Task: estimate the rev-vdW-DF2 result for a sheet of Sb2SeTe2 (space group R3m, no. 160) (number of layers: 1) (remark: doubtful).
Answer: ionization potential 5.15 eV

Q: What does rVV10 give for the (11-20) surface of ferroelectric LiTaO3 (space group R3c) (7.7 Å film)?
A: The ionization potential is 7.14 eV.

Q: What does PBEsol give for a (0001)-oriented surface of hexagonal-diamond Ge (space group P63/mmc, no. 194) (13.2 Å layer with hydrogen surface passivation)?
A: The ionization potential is 4.22 eV.

Task: estimate the BLYP result for the neutral Pt vacancy (next to 6 S) in a sheet of ordered PtSe0.25S1.75 (36-atom host supercell) (remark: doubtful).
Answer: ionization potential 5.86 eV

Q: What does vdW-DF give for a (111)-oriented surface of vacancy-ordered double perovskite Rb2PdCl6 (film thickness 22.7 Å)?
A: The ionization potential is 6.53 eV.

Task: estimate the PBE0@PBE result for a (11-20)-oriented surface of ordered Ge0.25Si0.75 (space group P3m1, no. 156) (3.8 Å layer with hydrogen surface passivation).
Answer: ionization potential 6.37 eV

Task: estimate the PBEsol result for a (010)-oriented surface of brookite TiO2 (film thickness 13.9 Å).
Answer: ionization potential 7.76 eV
As measured, TiO2 (anatase, I41/amd) has an ionisation energy of 7.3 eV (valence band maximum relative to vacuum).

Task: estimate the PBE result for a (11-20)-oriented surface of LaLuO3 (space group P3m1, no. 156) (film thickness 7.5 Å).
Answer: ionization potential 4.17 eV

Q: What does PBEsol give for a (010)-oriented surface of ordered Cd0.25Zn0.75O (space group Cm, no. 8) (film thickness 8.3 Å)?
A: The ionization potential is 5.93 eV.

Task: estimate the r2SCAN result for a sheet of ordered Hf0.5Zr0.5O2.
Answer: ionization potential 8.23 eV

Task: estimate the PBEsol result for the (11-20) surface of Ga3PAs2 (space group P3m1) (3.9 Å film).
Answer: ionization potential 5.34 eV

Task: estimate the PBE result for a (110)-oriented surface of InP (film thickness 12.6 Å).
Answer: ionization potential 5.20 eV
Experiment gives it an ionisation energy of 5.69 eV ((110) face, photoelectric threshold).